Simulation summary

- hexagonal lithium chloride in P6$_{3}$mc: r²SCAN theoretical smallest direct gap 6.68 eV [experiment: LiCl (Fm-3m): band gap 9.4 eV]
- rhombohedral SnP$_{2}$Se$_{6}$ in R3: r2SCAN+rVV10 theoretical smallest direct gap 1.13 eV, theoretical E$_{g}$^SOC 0.88 eV
- Ba3Hf2ZrO9 in P-3m1: r²SCAN theoretical smallest direct gap 4.17 eV, theoretical E$_{g}$^SOC 3.95 eV
- cubic lead(II) titanate in Pm$\bar{3}$m: r²SCAN theoretical smallest direct gap 1.92 eV, theoretical E$_{g}$^SOC 1.88 eV
- monoclinic HfTiS$_{6}$ in Pm: r2SCAN+rVV10 theoretical smallest direct gap 0.87 eV, theoretical E$_{g}$^SOC 0.84 eV
- monoclinic Dy$_{2}$OS$_{2}$ in P2$_{1}$/c: r²SCAN (remark: 4f levels left out) theoretical smallest direct gap 3.03 eV
- trigonal BiGeTe$_{3}$ in P$\bar{3}$1m: r2SCAN+rVV10 theoretical smallest direct gap 0.53 eV, theoretical E$_{g}$^SOC 0.00 eV
- monoclinic CuZn(OH)$_{3}$Cl in P2$_{1}$/m: r2SCAN+rVV10 theoretical smallest direct gap 1.62 eV
- La2Hf2O7 in P21: r²SCAN theoretical smallest direct gap 4.85 eV, theoretical E$_{g}$^SOC 4.80 eV [experiment: La2Hf2O7 (amorphous): optical gap 5.18 eV (film, indirect, as-grown, transmittance Tauc plot)]
- cubic Mg$_{4}$P$_{6}$N$_{12}$Te in I$\bar{4}$3m: r²SCAN theoretical smallest direct gap 5.49 eV, theoretical E$_{g}$^SOC 5.36 eV
- InSbS in Cm: r2SCAN+rVV10 theoretical smallest direct gap 1.11 eV, theoretical E$_{g}$^SOC 0.91 eV
- orthorhombic Ca$_{5}$Te$_{4}$S in Immm: r2SCAN+rVV10 theoretical smallest direct gap 2.05 eV, theoretical E$_{g}$^SOC 1.59 eV
- tetragonal BaLaCrO$_{4}$ in I4mm: r2SCAN+U theoretical smallest direct gap 2.66 eV
- orthorhombic CaAgPO$_{4}$ in Cmcm: r²SCAN theoretical smallest direct gap 3.44 eV
- Na2BeB2O5 in C2/c: r²SCAN theoretical smallest direct gap 5.67 eV
- orthorhombic K$_{2}$LiAlP$_{2}$ in Ibam: r²SCAN theoretical smallest direct gap 2.64 eV
- tri-alpha-PbO2-type zinc tantalate: r²SCAN theoretical smallest direct gap 3.57 eV, theoretical E$_{g}$^SOC 3.44 eV [experiment: band gap 4.36 eV]
- rhombohedral Tl$_{3}$HfF$_{7}$ in R3m: r²SCAN theoretical smallest direct gap 3.87 eV, theoretical E$_{g}$^SOC 3.55 eV
- monoclinic chromous iodide in C2/m: r2SCAN+U+rVV10 theoretical smallest direct gap 1.25 eV, theoretical E$_{g}$^SOC 1.15 eV
- rhombohedral Rb$_{2}$Sr(SeO$_{4}$)$_{2}$ in R$\bar{3}$m: r²SCAN theoretical smallest direct gap 4.79 eV
- tetragonal Li$_{4}$UO$_{5}$ in I4/m: r²SCAN theoretical smallest direct gap 2.39 eV, theoretical E$_{g}$^SOC 1.94 eV
- hexagonal Ba$_{3}$SrRe$_{2}$O$_{9}$ in P6$_{3}$/m: r²SCAN theoretical smallest direct gap 0.22 eV, theoretical E$_{g}$^SOC 0.09 eV
- trigonal BiInTeO$_{6}$ in P$\bar{3}$1c: r²SCAN theoretical smallest direct gap 2.94 eV, theoretical E$_{g}$^SOC 2.27 eV
- monoclinic Ba$_{2}$Cu$_{2}$Cd$_{2}$S$_{5}$ in C2/m: r²SCAN theoretical smallest direct gap 1.49 eV [experiment: band gap 2.21 eV (UV-vis diffuse reflectance)]